DFT results

[HSE06] Mg4NiGeH4 (space group P-42m): computed energy band gap = 0.00 eV
[HSE06] Si2TeSe3 (space group C2): computed energy band gap = 2.69 eV
[HSE06] RbPb4CuTe5 (space group I-4): computed energy band gap = 1.67 eV
[HSE06] CsCl-type rubidium hydride: computed energy band gap = 3.32 eV; vs experimental value: RbH (Fm-3m): band gap = 4.91 eV (powder, optical transmission)
[HSE06] silver bismuth diselenide (space group #43): computed energy band gap = 0.78 eV; vs experimental value: AgBiSe2 (P-3m1): band gap = 0.6 eV (at an unstated temperature)
[HSE06] hilgardite-1A (Ca2B5O9Cl·H2O): computed energy band gap = 6.92 eV
[HSE06] thallium(I) hexafluoroantimonate (space group #166): computed energy band gap = 5.39 eV
[HSE06] CsLiTe (space group P4/nmm): computed energy band gap = 3.09 eV
[DD-RSH-CAM with spin-orbit coupling] BaSrIn4P4 (space group #164): computed energy band gap = 0.79 eV
[HSE06] LiBO2 (space group P41212): computed energy band gap = 9.64 eV; vs experimental value: LiBO2 (P21/c): optical gap = 7.56 eV (vacuum-UV transmission cutoff)
[HSE06] LuCr2Ga (space group Fm-3m): computed energy band gap = 0.91 eV
[r²SCAN] moly disulfide (space group #194): computed energy band gap = 1.16 eV
[HSE06] Na2MgSnS4 (space group #121): computed energy band gap = 2.85 eV
[HSE06] Dion–Jacobson layered perovskite CsSr2Nb3O10: computed energy band gap = 2.89 eV
[HSE06] Sb2SiPO8Te(PO4) (space group P21/m): computed energy band gap = 3.63 eV
[HSE06] spinel Y2CdS4: computed energy band gap = 2.11 eV
[HSE06] mercury(II) chromate (space group #31): computed energy band gap = 3.28 eV
[HSE06] SbBrF2 (space group #40): computed energy band gap = 4.28 eV
[r²SCAN] LiPd7 (space group #225): computed energy band gap = 0.00 eV
[r²SCAN] Ba2AuTl (space group #225): computed energy band gap = 0.00 eV
[HSE06] mullite-type Bi2Al4O9: computed energy band gap = 4.07 eV
[HSE06] CuGa3P2S2 (space group #31): computed energy band gap = 1.55 eV
[HSE06] Sr2MgAs2 (space group #36): computed energy band gap = 1.84 eV
[an optimally tuned hybrid with spin-orbit coupling] ZnGaSbTe (space group R3m): computed energy band gap = 1.08 eV
[HSE06] BaNiO2 (space group #63): computed energy band gap = 2.61 eV
[rev-vdW-DF2] SnCl3F (space group #176): computed energy band gap = 2.75 eV
[GW (G₀W₀@r²SCAN)] hemimorphite (Zn4Si2O7(OH)2·H2O): computed energy band gap = 6.55 eV
[HSE06] BaNiS2 (space group #63): computed energy band gap = 1.60 eV
[HSE06] BaBe2N2 (space group #140): computed energy band gap = 2.32 eV
[PBEsol] YScS2 (space group #227): computed energy band gap = 0.00 eV
[HSE06] Au3Sc2InO6 (space group #193): computed energy band gap = 2.64 eV
[r²SCANh] CuCrF6 (space group #148): computed energy band gap = 1.52 eV